Q: What does vdW-DF3-opt2 give for the (100) surface of Y4CS3 (space group I4/mmm) (13.4 Å film) (remark: doubtful: it includes the strain energy of another functional's geometry)?
A: The surface energy γ is 0.9 J/m^2.

Task: estimate the DFT (r2SCAN) result for a neutral C-on-Si antisite in TaSiC2 (space group P-4m2) (32-atom cell).
Answer: density of states N(E) averaged over approximately E_F ± 0.4 eV 0.252 states/eV per atom

Task: estimate the DFT (PBEsol) result for Zn_{Al} (site 1 of 2) in α′-AlH₃ (1 in 18) (remark: doubtful: the moment doesn't fit the electron count, so bands are partly filled on this k-mesh).
Answer: computed maximum gap around the Fermi energy 2.355 eV and computed HOMO-LUMO gap 0.000 eV
Experimentally, undoped AlH3 (R-3c) has an optical gap of 3.72 eV (powder, UV-vis diffuse reflectance absorption edge).

Task: estimate the DFT (PBEsol) result for the (100) surface of IrF4 (space group Fdd2) (11.7 Å film).
Answer: surface energy γ 0.6 J/m^2

Q: What does hybrid DFT (HSE06) give for the Sc₃AsS₂ (101̄0) surface (space group P3̄m1, trigonal) (9.6 Å film)?
A: The density of states N(E) averaged over approximately E_F ± 0.2 eV is 0.360 states/eV per atom.

Q: What does DFT (r2SCAN) give for Tl_{Pd} (q = 0) in TlPdF₃ (space group Pm3̄m, cubic) (40-atom cell)?
A: The average displacement of first-nearest-neighbor atoms away from the defect site is 0.220 angstrom and the largest host-atom relaxation distance is 0.548 angstrom.

Q: What does DFT-LDA give for TiNbSi₄ (space group C2/m, monoclinic)?
A: The density of states N(E) averaged over approximately E_F ± 0.4 eV is 0.422 states/eV per atom.

Q: What does r2SCAN+D3(BJ) give for In₇PAsSb₅ (space group P1, triclinic)?
A: The computed HOMO-LUMO gap is 0.000 eV.